We ran r²SCAN+D3(BJ)-ATM on B2AsN (P-4m2) and found that its computed band gap is 0.2 eV.
When KH (R3m) is calculated with TPSS, the computed band gap is 3.8 eV.
We ran evGW@r²SCAN on ScAl2CNO (R-3m) and found that its computed band gap is 1.7 eV.
We ran HISS on Cu2SnS3 (Cc) (at 6 GPa) and found that its computed band gap is 1.5 eV.
Experimentally, unstrained CdAs2 (I4122) has a band gap of 1.0 eV (298 K). We ran DD-r²SCANH on cadmium diarsenide (I4_122) (under uniaxial strain of -0.75% in the [110] direction) and found that its computed band gap is 1.0 eV.
We ran r²SCAN on ordered GaP0.5As0.25Sb0.25 (P3m1) (under uniaxial strain of -1% in the [1-100] direction) and found that its computed band gap is 0.0 eV.
We ran HISS+SOC on CaAuPdGe2 (I-4m2) and found that its computed band gap is 0.0 eV.
We ran GGA-PBEsol on chromium tetraboride (Immm) (under uniaxial strain of -1.6% in the [100] direction) and found that its computed band gap is 0.0 eV.
When Ca3PbSe4 (Pmmm) is calculated with MS-PBEl, the computed band gap is 2.0 eV.
In experiments on unstrained ZnS (sphalerite, F-43m), the band gap is 3.54 eV (298 K). We ran HSE on zinc-blende ZnS (sheared by +3% between the [110] and [001] axes) and found that its computed band gap is 3.3 eV.
We ran r²SCAN+D3(BJ) on CdHg5Se2Te4 (Cm) (at 3 GPa) and found that its computed band gap is 0.0 eV.
As measured, unstrained BaSbO3 (breathing-distorted cubic perovskite, Fm-3m) has a smallest direct gap of 2.54 eV (powder, 300 K, diffuse reflectance spectroscopy). We ran GW (G0W0 from r²SCAN) on BaSbO3 (R-3) (ε_biax = -2.25% in the (11-20) plane, all other strains zero) and found that its computed band gap is 1.7 eV.
We ran r²SCAN on Pt4Ni3PdSi4 (I-42m) and found that its computed band gap is 0.0 eV.
When Ti4NiCu (P4/mmm) is calculated with r²SCAN+rVV10, the computed band gap is 0.0 eV.
When Ca5VO6 (C2/m) (under uniaxial strain of +1% in the [010] direction) is calculated with HSE (remark: not the ground state), the computed band gap is 2.8 eV.
When Ca2BiI (R-3m) is calculated with SCAN0, the computed band gap is 2.5 eV.
When ScCdPd4 (F-43m) (on the lattice of ScCdNi4) is calculated with GGA-PBEsol, the computed band gap is 0.0 eV.
Experimentally, unstrained SrIn2O4 (tunnel structure, Pnma) has a band gap of 3.6 eV. We ran HSE on CaFe2O4-type strontium indium oxide (under biaxial strain of -3% in the (010) plane) and found that its computed band gap is 3.6 eV.
In the lab, LaNbO4 (C2/c) shows a band gap of 4.35 eV (monoclinic fergusonite, powder, UV-vis diffuse reflectance). We ran M11 on fergusonite LaNbO4 (C2/c) and found that its computed band gap is 11.0 eV.
We ran r²SCAN on ordered Na2AgBr2.5Cl0.5 (Cmmm) and found that its computed band gap is 2.5 eV.
When ordered GeS0.5Se1.5 (Cm) (under biaxial strain of -1.2% in the (001) plane) is calculated with MVS, the computed band gap is 1.8 eV.
When CuNiGe3O8 (Cm) (under biaxial strain of -0.75% in the (100) plane) is calculated with HSE, the computed band gap is 3.6 eV.
When HfVF6 (Fm-3m) is calculated with HSE, the computed band gap is 3.9 eV.
When RbBaSrO6Br (R3m) is calculated with evGW0@r²SCAN, the computed band gap is 3.8 eV.
When Pt2Pd3Cu (P4/mmm) is calculated with AM05, the computed band gap is 0.0 eV.
We ran mBEEF on CsRb2MgBr5 (Immm) (under biaxial strain of -1.5% in the (100) plane) and found that its computed band gap is 4.7 eV.
When HfTi4VN6 (P4/mmm) is calculated with HSE, the computed band gap is 0.0 eV.
We ran HISS on SrZnNCl (Cm) and found that its computed band gap is 3.3 eV.
In the lab, unstrained YSi (Cmcm) shows a band gap of 0 eV (metallic, no gap). When CrB-type yttrium monosilicide (under uniaxial strain of +1.6% in the [100] direction) is calculated with OFR2, the computed band gap is 0.0 eV.
We ran r²SCAN+D3(BJ) on arsenic(III) oxychloride (P4/nmm) (with the lattice vectors of SbOCl) and found that its computed band gap is 1.5 eV.
We ran DFT-LDA on In2Ga4AlP7 (Imm2) and found that its computed band gap is 1.2 eV.
When D022 VNi3 (I4/mmm) (sheared by +3.38% between the [100] and [001] axes) is calculated with HSE, the computed band gap is 0.0 eV.